{"compound": "Mg₅Se₄S", "space_group": "Immm", "method": "DFT-r2SCAN", "electron mass (along b) [m_e]": 0.32, "electron mass (along a) [m_e]": 0.32, "electron mass (along c) [m_e]": 0.32}
{"compound": "pseudobrookite magnesium dititanate", "method": "DFT-r2SCAN", "mean electron mass [m_e]": 2.20}
{"compound": "NbCoIrGa", "space_group": "F-43m", "method": "DFT-r2SCAN", "energy above hull [meV/atom]": 0.0, "cohesive energy [eV/atom]": 5.78, "density [g/cm³]": 11.93, "formation energy with spin-orbit coupling [eV/atom]": -0.499}
{"compound": "PdSe₂Cl₆", "space_group": "C2/c", "method": "DFT-r2SCAN", "r2SCAN gap without the coupling [eV]": 1.75}
{"compound": "Pt₂NiRb₂O₆", "space_group": "C2/m", "method": "r2SCAN+U", "effective density of valence states at 300 K [per cm³]": 8.5e+20, "distance to the next valence band of its spin [eV]": 0.00, "distance to the valence top of the other spin [eV]": 0.04}
{"compound": "InScCdCl₆", "space_group": "P312", "method": "DFT-HSE06", "theoretical least direct gap [eV]": 3.38, "theoretical band gap with spin-orbit coupling [eV]": 3.37}
{"compound": "Al₃Dy₂Ge₄", "space_group": "Cmce", "method": "DFT-r2SCAN", "shear modulus [GPa]": 42.7, "Young's modulus [GPa]": 109, "Poisson ratio": 0.28, "density [g/cm³]": 6.73, "hydrostatic bulk modulus [GPa]": 81.9, "universal anisotropy index": 0.63}
{"compound": "Fe₄ScYB₄", "space_group": "P4/mmm", "method": "DFT-r2SCAN", "mean Bader charge (Y) [e]": 1.73, "mean Bader charge (Sc) [e]": 1.65, "mean Bader charge (Fe) [e]": 0.12, "mean Bader charge (B) [e]": -0.96}
{"compound": "Rh₃V₂Si", "space_group": "Cmmm", "method": "DFT-r2SCAN", "mean Bader basin volume (V) [Å³]": 10.0, "mean Bader basin volume (Rh) [Å³]": 16.7, "mean Bader basin volume (Si) [Å³]": 10.0}
{"compound": "MnCaTeO₆", "space_group": "P312", "method": "r2SCAN+U", "mean electron mass [m_e]": 6.90}
{"compound": "GdIrIn", "space_group": "P-62m", "method": "DFT-r2SCAN", "electrons per atom (filled shells, Gd 5d)": 2.1, "band centre from the Fermi level (filled shells, Gd 5d) [eV]": -2.63, "electrons per atom (filled shells, Gd 4f)": 7.1, "band centre from the Fermi level (filled shells, Gd 4f) [eV]": -5.06, "electrons per atom (filled shells, Ir 5d)": 8.2, "band centre from the Fermi level (filled shells, Ir 5d) [eV]": -2.30}
{"compound": "BiLa₃N", "space_group": "P6₃/mmc", "method": "r2SCAN+rVV10", "log moment slope with log volume": 2.51, "hydrostatic bulk modulus [GPa]": 58.4}
{"compound": "NiSbP", "space_group": "P2₁3", "method": "DFT-r2SCAN", "interband ε2 (0.5 eV)": 18, "interband ε2 (0.75 eV)": 23, "interband ε2 (1 eV)": 30, "interband ε2 (1.25 eV)": 32, "interband ε2 (1.5 eV)": 37, "interband ε2 (2 eV)": 41}
{"compound": "Al₂PdRh", "space_group": "P4/mmm", "method": "DFT-r2SCAN", "unscreened plasma energy of free electrons [eV]": 6.62, "least unscreened plasma energy over polarisations [eV]": 5.07, "lowest plasmon [eV]": 19.48, "plasmonic quality −ε1/ε2 at 633 nm": 0.39, "sunlight absorbed by an opaque piece [%]": 36, "daylight through a 10 nm film [%]": 48}
{"compound": "Hf6IrAl2", "space_group": "P-62m", "method": "DFT-r2SCAN", "energy of formation [eV/atom]": -0.5}
{"compound": "RuMgLi₂O₄", "space_group": "P2/m", "method": "DFT-r2SCAN", "mean Bader basin volume (Li) [Å³]": 3.0, "mean Bader basin volume (Mg) [Å³]": 4.4, "mean Bader basin volume (Ru) [Å³]": 10.7, "mean Bader basin volume (O) [Å³]": 13.2}
{"compound": "ZrY₂La", "space_group": "R3m", "method": "DFT-r2SCAN", "interband ε2 (3 eV)": 11, "interband ε2 (5 eV)": 4.1}
{"compound": "BaNiAuP", "space_group": "P4/nmm", "method": "DFT-r2SCAN", "mean Bader charge (Ba) [e]": 1.27, "mean Bader charge (Ni) [e]": 0.11, "mean Bader charge (Au) [e]": -0.47, "mean Bader charge (P) [e]": -0.90}
{"compound": "La6Ge2Sb3Te", "space_group": "C2/m", "method": "r2SCAN+rVV10", "elastic constant (C11) [GPa]": 125, "elastic constant (C12) [GPa]": 21.2, "elastic constant (C13) [GPa]": 24.3, "elastic constant (C22) [GPa]": 92.9, "elastic constant (C23) [GPa]": 59.6, "elastic constant (C33) [GPa]": 89.4}
{"compound": "Hf4C2O", "space_group": "C2/m", "method": "DFT-r2SCAN", "elastic constant (C46) [GPa]": -30.0}
{"compound": "Sr2GaSbO6", "space_group": "Fm-3m", "method": "DFT-r2SCAN", "bulk over shear modulus": 1.64, "longitudinal sound speed [km/s]": 7.03, "transverse sound speed [km/s]": 4.08, "mean sound speed [km/s]": 4.52, "Debye temperature [K]": 585, "minimum lattice thermal conductivity [W/(m K)]": 1.6}
{"compound": "Au₆LaSr₂", "space_group": "P6/mmm", "method": "DFT-r2SCAN", "resistivity times mean free path along worst axis [×10⁻¹⁶ Ω m²]": 28.5}
{"compound": "CdCu₂GeTe₂S₂", "space_group": "C2", "method": "r2SCAN shifted to the HSE06 gap", "theoretical onset above band gap [eV]": 0.08, "onset of direct absorption at 10 per μm [eV]": 1.91, "direct absorption at 589 nm [per μm]": 19, "efficiency of an ideal solar cell 0.5 μm thick by direct absorption [%]": 29.8}
{"compound": "FeCoNiPt", "space_group": "Pmmm", "method": "DFT-r2SCAN", "magnetisation [T]": 1.43, "spin polarisation at Fermi level [%]": -37, "experiment": "FeCoNiPt (alloy, Fm-3m): saturation moment per atom 1.452 μB (50 K, isothermal magnetization)"}